| Compound | Symmetry | System | Functional | Remark | Result | measured |
|---|---|---|---|---|---|---|
| Fe3Al | #225 | Mg_Al, sublattice concentration 1/8 | GGA-PBEsol | - | a 5.678 Å; average of the 8 shortest interatomic distances from the doping site 2.493 Å; change in average atomic volume 0.966 % | - |
| CoSeS | #198 | O_S, sublattice concentration 1/8 | PBEsol+DMFT | - | largest screened d-shell local moment in the paramagnetic phase 0.862 Bohr magnetons; maximum instantaneous local moment of a d shell 1.556 Bohr magnetons | - |
| W2RuCuAl4 | #25 | Si_Al (next to 6 Al, 2 Cu and 4 W), sublattice concentration 1/16 | r²SCAN | - | a 2.944 Å; length of lattice vector b 4.320 Å; c 8.905 Å; average of the 12 shortest interatomic distances from the doping site 2.735 Å; change in average atomic volume -0.520 % | - |
| La2Cu4ZnSi3 | #21 | - | GGA-PBEsol | - | DOS near E_F (about ±0.4 eV) 0.428 states/eV per atom | - |
| SnAs | #107 | - | r²SCAN | - | DOS near E_F (about ±0.2 eV) 0.248 states/eV per atom; mean Fermi velocity ⟨v_F⟩ 14.09 10⁵ m/s | - |
| Mg2STe | #160 | (11-20) surface plane, 10.6 Å slab | HSE | - | theoretical lowest direct bandgap 3.055 eV | - |
| Cr23C6 | #225 | Au_Cr (4-fold site), sublattice concentration 1/23 | HSE | - | substitution energy E_sub -0.01 eV | - |
| V4Mn7NiGa4 | #215 | - | r²SCAN | doubtful | calculated density 7.110 g/cc; avg. NN distance r_NN 2.576 Å; a 6.002 Å; avg. distance from Mn to its 8 NNs 2.602 Å; avg. distance from Ni to its 8 NNs 2.578 Å | - |
| WRh5 | #38 | (010) surface plane, 5.4 Å slab | r²SCAN | - | γ_surf 2.90 J/m² | - |
| MgRh4Zn2In | #123 | Cd_Mg, sublattice concentration 1/4 | GGA-PBEsol | - | substitution energy E_sub 0.88 eV | - |
| IrPt8 | #139 | - | GGA-PBEsol | - | mean atomic volume 14.9 A^3/atom | - |
| YNiAs | Cmcm | - | GGA-PBEsol | - | DOS near E_F (about ±0.4 eV) 0.451 states/eV per atom | - |
| W4Rh5Zn | #123 | - | HISS | - | theoretical energy gap 0.00 eV | - |
| InGa3AlP5 | Cm | - | GGA-PBEsol | - | mean atomic volume 21.2 A^3/atom | - |
| Zr8Sn | #139 | (110) surface plane, 13.6 Å slab | MACE-MPA-0 (machine-learned potential) | - | γ_surf 1.49 J/m² | - |
| Ti4Pt4GeSi3 | #160 | neutral V_Si (site 3 of 3), 36-atom simulation cell | GGA-PBEsol | doubtful: the moment doesn't fit the electron count, so bands are partly filled on this k-mesh | net μ_spin per cell 0.834 Bohr magnetons; largest on-site spin moment 0.083 Bohr magnetons | - |
| Au2Sb | #194 | (11-20) surface plane, 4.2 Å slab | r²SCAN | - | theoretical energy gap 0.00 eV | - |
| PdAuIn | #166 | - | r²SCAN | - | ΔE_f -0.31 eV per atom | - |
| NbIr4Al5 | #123 | (110) surface plane, 8.4 Å slab | r²SCAN | - | DOS near E_F (about ±0.2 eV) 0.404 states/eV per atom | - |
| Sr2Ni4Ga3Sn | #21 | Tl_Ga (4-fold site), sublattice concentration 1/9 | HISS | - | DOS near E_F (about ±0.4 eV) 0.376 states/eV per atom | - |
| Ni3Ti-type TiPt3 | - | Be_Pt (site 2 of 2), sublattice concentration 1/24 | r²SCAN | - | DOS near E_F (about ±0.4 eV) 0.521 states/eV per atom | - |
| Rh3Ga | - | (111) film, about 13 Å thick, with Al for the outermost Ga | HSE | - | electron work function 4.87 eV | - |
| Sc3Ru2Ga | #123 | - | N12 | doubtful: it includes the strain energy of another functional's geometry | ΔE_f -0.61 eV per atom | - |
| Pt5Ge2 | #15 | (100) surface plane, 10.7 Å slab | HISS | - | theoretical energy gap 0.00 eV | - |
| RhCoZnAl | #216 | - | OFR2 | - | DOS near E_F (about ±0.4 eV) 0.553 states/eV per atom | - |
| RhAg8 | #139 | (110) surface plane, 12.0 Å slab | rVV10 | - | electron work function 4.61 eV | - |
| Rb3Li2I5 | #71 | - | r2SCAN+D3(BJ)-ATM | - | ΔE_f -1.77 eV per atom | - |
| CrCo7 | #225 | neutral V_Co (next to 10 Co and 2 Cr), 32-atom simulation cell | mBEEF | - | DOS near E_F (about ±0.4 eV) 0.830 states/eV per atom; spin polarization around the Fermi energy 3.41 %; net μ_spin per cell 51.6 Bohr magnetons; largest on-site spin moment 2.197 Bohr magnetons | - |
| MgCd2CuO4 | #65 | - | GGA-PBEsol | - | S-wave velocity of the polycrystalline material 2.652 km s⁻¹; elastic Debye temperature θ_D 390.7 K | - |
| BaAgSbSe3 | #11 | - | r²SCAN | doubtful | ε_∞ (isotropic average) 9.369; polarization-averaged long-wavelength refractive index 3.061 | - |
| KMnF3 | #140 | - | MS-PBEl | - | largest on-site spin moment 4.568 Bohr magnetons | KMnF3 (Pnma): ordered moment 4.8 μB (for Mn, give or take 0.2, at 10 K, by neutron diffraction, on a powder) |
| powellite (CaMoO4) | - | Er_Ca, sublattice concentration 1/4 | v2-sregTM | - | net μ_spin per cell 2 Bohr magnetons; largest on-site spin moment 2.716 Bohr magnetons | - |